Bi2Ge2O7 [Fd-3m]
functional: PET-OMAD-S+D3(BJ) (machine-learned potential)
volume: 11.8 Å³ per atom

C16H2Br2F10N4 [P-1], under 6 GPa
functional: HSE06+D3
volume: 10.1 Å³ per atom
measured: C16H2Br2F10N4 (P-1) at ambient pressure: volume 12.45 Å³/atom (100 K, diffraction)

TiW3S6Se2 [R-3m]
functional: DFT-r2SCAN
density of states within about 0.4 eV of the Fermi level: 0.530 states/eV per atom

LiLaS2 [R-3m]
functional: WC
volume: 22.3 Å³ per atom

KBe2F5 [C2]
functional: DFT-HSE06
calculated band gap: 9.47 eV

CuCd2Sn3O6 [P4mm]
functional: DFT (LDA)
density of states within about 0.4 eV of the Fermi level: 0.166 states/eV per atom

Ba3ZnAs2O [P4/mmm], under 2 GPa
functional: DFT-r2SCAN
lattice constant a: 4.567 Å
lattice constant c: 10.59 Å
density: 4.835 g/cm³
mean distance to the nearest neighbour: 2.515 Å
shortest distance from As to its first shell of neighbours: 2.253 Å
longest distance from As to its first shell of neighbours: 2.253 Å

CoPtAs [P4/nmm], on the lattice of CoNiAs
functional: DFT-PBEsol
density of states within about 0.2 eV of the Fermi level: 0.248 states/eV per atom